Simulation summary

In2VPO8 in Amm2, +3.6% biaxial strain in the (001) plane, other dimensions held / r2SCAN / nearest-neighbor distance averaged over all atoms: 1.705 Å / minimum first-shell coordination distance d_min of In: 2.078 Å / maximum distance from In to its first-shell neighbors: 2.365 Å
tantalum titanium carbide (Ta₅TiC₆) in C2/m, no. 12 / SevenNet-0 (machine-learned potential) / G_H: 128.3 GPa / VRH Young's modulus: 336.7 GPa; vs experiment: Ta5TiC6 (alloy, Fm-3m): Young's modulus 544 GPa
Fe-Co-Ni compound FeCoNi in I4mm, no. 107, +2% biaxial strain in the (100) plane / PBEsol / mean density of states in a window of roughly ±0.2 eV centred on E_F: 1.111 states/eV per atom / average band velocity magnitude at E_F: 2.614 10⁵ m/s / near-E_F spin polarization: -68.43 % / max. atomic spin moment m_s: 2.611 μ_B
InGaAsSb in P3m1, no. 156 / LDA / mean density of states in a window of roughly ±0.2 eV centred on E_F: 0.100 states/eV per atom
Al₃P₂As in I4̄m2, no. 119 / PBEsol / theoretical lowest direct bandgap: 1.744 eV
Li4OS in P-43m / MACE-MPA-0 (machine-learned potential) / heat of formation: -1.34 eV per atom
BiNbAs₂Cl₂ in P6̄m2, no. 187 / r²SCAN+rVV10 / mean density of states in a window of roughly ±0.2 eV centred on E_F: 0.525 states/eV per atom
Ru₂CO in P6̄m2, no. 187 / PBEsol / cell volume per atom: 10.0 Å³/atom
zirconium ruthenium nickel silicide (ZrRuNiSi₂) in I4̄m2, no. 119 / PET-OMat-S (machine-learned potential) / cell volume per atom: 14.7 Å³/atom
CuAu-I ordered In₀.₅Ga₀.₅As / HSE06 / theoretical lowest direct bandgap: 0.390 eV; vs experiment: In0.5Ga0.5As (alloy, F-43m): band gap 0.75 eV
dicobalt germanide in Pnma, no. 62 / PBEsol / magnetic moment: 0.37 μB/atom
HfZrTi₂Mo₂N₆ in Pm, no. 6, +2% biaxial strain in the (001) plane / r2SCAN / a-axis length: 5.526 Å / b-axis length: 3.129 Å / length of lattice vector c: 7.516 Å / theoretical density: 8.196 g/cm^3 / nearest-neighbor distance averaged over all atoms: 2.122 Å / minimum first-shell coordination distance d_min of Zr: 2.179 Å
ordered MgS₀.₈₇₅Se₀.₁₂₅ in P3m1, no. 156, -1% uniaxial strain along [0001] / PET-OMat-S (machine-learned potential) / strain energy per atom: 0.498 meV/atom / uniaxial normal stress (compression negative): -0.662 GPa
ZrSiC2 in Cm / TPSS / electron band mass: 0.64 m₀
Pd₅IrGeSi₂ in Amm2, no. 38 / BLYP / mean density of states in a window of roughly ±0.2 eV centred on E_F: 0.360 states/eV per atom
cesium gold indium bromide (Cs₂AuInBr₆) in Fm3̄m, no. 225 / PBE / theoretical density: 5.027 g/cm^3 / nearest-neighbor distance averaged over all atoms: 3.022 Å / a-axis length: 11.18 Å / average nearest-neighbor distance at the 12-coordinate Cs site: 3.952 Å
TaNBr in Cmmm, at 8 GPa / PBE / a-axis length: 6.682 Å / b-axis length: 9.471 Å / length of lattice vector c: 3.138 Å / theoretical density: 9.193 g/cm^3 / nearest-neighbor distance averaged over all atoms: 2.215 Å / minimum first-shell coordination distance d_min of Ta: 1.999 Å
strontium aluminum hafnium oxide (SrAl₂HfO₆) in R32, no. 155 / HSE06 / theoretical bandgap energy: 5.42 eV
hexagonal diamond silicon, +0.5% biaxial strain in the (10-10) plane / PBEsol / theoretical bandgap energy: 0.24 eV; vs experiment: unstrained Si (4-layer polytype, P63/mmc): band gap 1.2 eV (optical transmission)
Al2PAs in R3m, +2.4% biaxial strain in the (0001) plane, other dimensions held / PBEsol / strain energy per atom: 14.42 meV/atom / mean in-plane stress (negative in compression): 4.233 GPa
strontium iron nickel fluoride (Sr₂Fe₂Ni₅F₁₈) in P1̄, no. 2 / PBE+U / max. atomic spin moment m_s: 3.780 μ_B
W3Mo5N8 in P-3m1, at 3 GPa / r2SCAN / a-axis length: 2.842 Å / length of lattice vector c: 22.91 Å / theoretical density: 11.85 g/cm^3 / nearest-neighbor distance averaged over all atoms: 2.153 Å / minimum first-shell coordination distance d_min of Mo: 2.141 Å / maximum distance from Mo to its first-shell neighbors: 2.247 Å
alpha-tin monosulfide in Pnma, no. 62 / rVV10 / compression modulus: 31 GPa; vs experiment: bulk modulus 36.6 GPa (synchrotron powder XRD under pressure)
NbSSe, 2D sheet, -0.5% biaxial strain in its plane / PBEsol / mean density of states in a window of roughly ±0.2 eV centred on E_F: 0.881 states/eV per atom / strain energy per atom: 0.888 meV/atom / mean in-plane 2D stress (positive = tensile): -0.711 N/m